When AgAlSiTe₄ (space group I4̄, no. 82) is calculated with r2SCAN meta-GGA, the formation energy is -0.25 eV/atom.

When Rb₂MgSnS₄ (space group C2, no. 5) is calculated with r²SCAN+rVV10, the ρ_calc is 3.02 g/cc, the E_hull (compound itself excluded from the hull) is 47 meV per atom and the E_coh per atom is 3.62 eV/atom.

When Rb₂LiMoCl₆ (space group P6̄m2, no. 187) is calculated with r²SCAN+U+rVV10, the maximum local magnetic moment is 2.05 μ_B, the saturation magnetic polarisation J_s is 0.00 T and the magnetic energy difference ΔE = E_other − E_FM (lowest-energy other order) is -53 meV per magnetic atom.

We ran r²SCAN+rVV10 on TlAgCdSe2 (space group P2/m) and found that its formation energy is -0.44 eV/atom.

We ran r2SCAN meta-GGA on Li₂PbF₆ (lithium hexafluoroplumbate) (space group P3̄1m, no. 162) and found that its magnetization M is 0.00 μ_B/atom.

When PtGeSe (space group Pca2₁, no. 29) is calculated with DFT (PBE), the cell volume per atom is 19.0 Å³/atom. Experiment gives PtGeSe (Pca21) a volume of 18.24 Å³/atom (diffraction).

When VMnCoB₂ (space group Imm2, no. 44) is calculated with r2SCAN meta-GGA, the modulus of rigidity (G) is 164 GPa and the modulus of elasticity in tension is 402 GPa.

When La₃SbO₄Cl₄ (space group Pmm2, no. 25) is calculated with HSE06 hybrid DFT, the formation energy is -2.81 eV/atom.

When Os3Pt (space group P63/mmc) is calculated with r2SCAN meta-GGA, the cell volume per atom is 14.3 Å³/atom.

When LiLaMnTe₃ (space group Cmcm, no. 63) is calculated with r2SCAN meta-GGA, the ρ_calc is 5.92 g/cc, the E_hull (compound itself excluded from the hull) is 46 meV per atom and the E_coh per atom is 3.82 eV/atom.

We ran DFT (PBE) on CaSnO2(OH)2 (space group P21/c) and found that its cell volume per atom is 10.6 Å³/atom.

When Ag₃AsSe₃ (space group R3c, no. 161) is calculated with GW (G0W0 from r²SCAN), the computed E_gap is 1.42 eV.

We ran a fit to the RPA's screening (on r²SCAN's bands) on RbNaCdTe₂ (space group I4̄m2, no. 119) and found that its reciprocal screening length is 1.11 Å⁻¹.

We ran r2SCAN meta-GGA on BeB₆C (space group C2/m, no. 12) and found that its ρ_calc is 2.52 g/cc, its E_hull (compound itself excluded from the hull) is -37 meV per atom and its E_coh per atom is 6.26 eV/atom.

When BaPbBr₄ (space group C2/c, no. 15) is calculated with r²SCAN+rVV10, the cell volume per atom is 36.5 Å³/atom.

When KCuS (space group Pnma) is calculated with DFT (PBE), the ρ_calc is 2.45 g/cc, the E_hull (compound itself excluded from the hull) is -37 meV per atom and the E_coh per atom is 3.26 eV/atom.

When Cr2BrCl5 (space group Cm) is calculated with r²SCAN+rVV10 (remark: the magnetic order is undecided), the maximum local magnetic moment is 2.71 μ_B, the saturation magnetic polarisation J_s is 0.38 T and the magnetic energy difference ΔE = E_other − E_FM (lowest-energy other order) is 0.0 meV per magnetic atom.

When K₃Fe₃Cl₁₃ (space group P2, no. 3) is calculated with r²SCAN+rVV10 (remark: the magnetic order is undecided), the maximum local magnetic moment is 3.81 μ_B, the saturation magnetic polarisation J_s is 0.09 T and the magnetic energy difference ΔE = E_other − E_FM (lowest-energy other order) is -3 meV per magnetic atom.

When NaBe2(BO3)Cl2 (space group R32) is calculated with r²SCAN+rVV10, the modulus of rigidity (G) is 35 GPa and the modulus of elasticity in tension is 88 GPa.

When ZrVCo (space group Cmcm, no. 63) is calculated with r2SCAN meta-GGA, the magnetization M is 0.00 μ_B/atom.

We ran r2SCAN meta-GGA on CoFeSe4 (space group P2/m) and found that its ρ_calc is 7.03 g/cc, its E_coh per atom is 3.55 eV/atom and its density of states at the Fermi level is 0.26 per eV per atom.

We ran r²SCAN+rVV10 on NiMnI (space group P4/nmm, no. 129) and found that its cell volume per atom is 21.0 Å³/atom.

When K₄NaAs₂ (space group R3̄m, no. 166) is calculated with r²SCAN+rVV10, the formation energy is -0.50 eV/atom.

When CaCl₂F₈ (space group P4/mcc, no. 124) is calculated with diffusion Monte Carlo on cohesion (with LDA's fixed nodes), the DMC atomization energy per atom is 2.40 eV/atom.